{"compound": "Li2Zn", "space_group": "Cmcm", "method": "r²SCAN", "N(E) within ~0.2 eV of EF [states/eV per atom]": 0.373}
{"compound": "delafossite AgAlO₂", "space_group": "R-3m", "system": "under biaxial strain of +1.6% in the (10-10) plane", "method": "r2SCAN+D4", "elastic strain energy [meV/atom]": 7.491, "half-trace of the in-plane stress tensor (compression negative) [GPa]": 6.647}
{"compound": "CuRhSi₂Zr", "space_group": "I-4m2", "method": "r²SCAN", "phonon resistivity ρph perpendicular to c at T = 300 K [μΩ cm]": 31.66, "c-axis electron-phonon resistivity at 300 K [μΩ cm]": 23.95, "total EPC strength λ": 0.379, "electron mean free path (EMFP) at 300 K [nm]": 5.913}
{"compound": "PtS", "space_group": "P42/m", "system": "+1.5% biaxial strain in the (001) plane", "method": "GFN1-xTB (tight binding)", "elastic strain energy [meV/atom]": 3.493, "half-trace of the in-plane stress tensor (compression negative) [GPa]": 2.048}
{"compound": "PtRu", "space_group": "R-3m", "method": "GGA-PBEsol", "phonon resistivity ρph perpendicular to c at T = 300 K [μΩ cm]": 12.09, "c-axis electron-phonon resistivity at 300 K [μΩ cm]": 9.895, "total EPC strength λ": 0.594, "electron mean free path (EMFP) at 300 K [nm]": 4.237}
{"compound": "AgTeTl", "space_group": "Cmcm", "method": "GGA-PBEsol", "volume per atom [A^3/atom]": 26.6, "experiment": "AgTeTl (Pnma): volume = 27.44 Å³/atom (diffraction)"}
{"compound": "Pb₂Se₃Sr", "space_group": "P-3m1", "method": "SCAN+rVV10", "hole effective mass (harmonic mean over directions) [m₀]": 0.259}
{"compound": "Cd₂RuTi₃", "space_group": "P4/mmm", "method": "DFT-LDA", "N(E) within ~0.2 eV of EF [states/eV per atom]": 0.978, "largest local spin magnetic moment μ_spin [μB]": 0.000}
{"compound": "LaRhP", "space_group": "I41md", "method": "optB88-vdW", "formation enthalpy [eV atom⁻¹]": -1.29}
{"compound": "HgCd3S2Se2", "space_group": "Pmm2", "method": "HLE17", "effective mass of electrons [m₀]": 0.14}
{"compound": "AlPtW", "space_group": "P4/nmm", "method": "LAK", "N(E) within ~0.2 eV of EF [states/eV per atom]": 0.370}
{"compound": "CoPtTaZn", "space_group": "I-4m2", "method": "PET-OMat-S (machine-learned potential)", "remark": "without LO-TO splitting", "top zone-centre optical mode [cm⁻¹]": 204}
{"compound": "CaO₄Se", "space_group": "I4₁/amd", "method": "mBEEF", "volume per atom [A^3/atom]": 14.2}
{"compound": "AlF₆Y", "space_group": "Fm-3m", "method": "PET-OMat-S (machine-learned potential)", "bulk modulus B [GPa]": 93}
{"compound": "Ti2V2CN3", "space_group": "Imm2", "method": "GGA-PBEsol", "bulk modulus B [GPa]": 310}
{"compound": "Ba₂MnO₆Zr", "space_group": "Fm-3m", "method": "GGA-PBEsol", "remark": "not the ground state", "calculated VBM–CBM gap [eV]": 1.30}
{"compound": "Sr2IrZn", "space_group": "Amm2", "method": "HISS+SOC", "N(E) within ~0.2 eV of EF [states/eV per atom]": 0.405, "mean magnitude of the group velocity on the Fermi surface [10⁵ m/s]": 4.671}
{"compound": "ordered Cd₀.₇₅Zn₀.₂₅Te", "space_group": "P3m1", "method": "HISS", "effective mass of electrons [m₀]": 0.12}
{"compound": "CaMg2S3", "space_group": "P-3m1", "method": "r²SCAN", "volume per atom [A^3/atom]": 19.3}
{"compound": "Se₆TaTe₂Ti₃", "space_group": "P2/m", "method": "HSE", "N(E) within ~0.4 eV of EF [states/eV per atom]": 0.313}
{"compound": "F₃W", "space_group": "C2/m", "method": "rVV10", "volume per atom [A^3/atom]": 12.2}
{"compound": "In3Ga2N4As", "space_group": "R3m", "system": "+1.5% uniaxial strain along [0001]", "method": "r²SCAN", "volume per atom [A^3/atom]": 16.1}
{"compound": "AgAlAuGaSe₄", "space_group": "I-4", "method": "r2SCAN+rVV10", "volume per atom [A^3/atom]": 24.2}
{"compound": "Hf₂SbTi", "space_group": "P4/mmm", "method": "LDA (VWN)", "N(E) within ~0.2 eV of EF [states/eV per atom]": 1.403, "mean magnitude of the group velocity on the Fermi surface [10⁵ m/s]": 2.068, "largest local spin magnetic moment μ_spin [μB]": 0.000}